Computed values

TlBiCl₆ (131̄) surface (space group C2/m) by vdW-DF3-opt2 (remark: perhaps lowered by a distortion) → surface formation energy 0.18 J/m^2
GaInSb₂ (strain: +1.5%) by golden rule on k·p from HSE with spin-orbit coupling, exact exchange interpolated by composition → band-to-band radiative recombination coefficient B 0.261 10⁻¹⁰ cm³/s
LuNi2Ga (space group Fm-3m), (110) surface, no spin by DFT (r2SCAN) → E_vac − EF 3.37 eV
GaSb–AlSb alloy (30% AlSb) doped with Zn to 10^19.38 cm⁻³, grown at 400 °C, anion share 1 and a hydrogen partial pressure of 10^−1 bar, with a post-growth anneal at 400 °C by VASP (PBEsol with hybrid band edges) (remark: in holes, at the solubility limit) → log10 of the doping limit in cm⁻³ 19.96
CsRbNiF6 (space group F-43m) by DFT (r2SCAN) → hole self-trapping energy 0.75 eV, single-particle level of the hole polaron measured from the VBM 1.65 eV
MgF₂ (space group Pbcn) by DFT (r2SCAN) → elastic shear modulus 53 GPa, Young's modulus 136 GPa; vs measured: MgF2 (P42/mnm): shear modulus 54.7 GPa (298 K, ultrasonic pulse superposition), Young's modulus 140 GPa (single crystal)
LiRaPt₂Al₂ (space group Cmmm) by r²SCAN+rVV10 → cell volume per atom 21.2 Å^3/atom
HgAs₂O₃ (space group P6/mmm) by optB86b-vdW → calculated energy gap 1.29 eV
tetragonal Mo2B (space group I4/mcm) by DFT (r2SCAN) → cell volume per atom 12.2 Å^3/atom; vs measured: volume 12.15 Å³/atom (diffraction)
SnS, doped with 10^18.4 cm⁻³ K, grown at 370 °C with anion share 1 by our DFT code (r²SCAN) → log10 of the hole concentration in cm⁻³ 19.70, supersaturation of the dopant -0.0265 eV
ZnInIO6 (space group P321) by r²SCAN+rVV10 → cell volume per atom 11.6 Å^3/atom
BaPt₂ (space group Fd3̄m) by DFT (r2SCAN) → net spin moment 0.00 μ_B/atom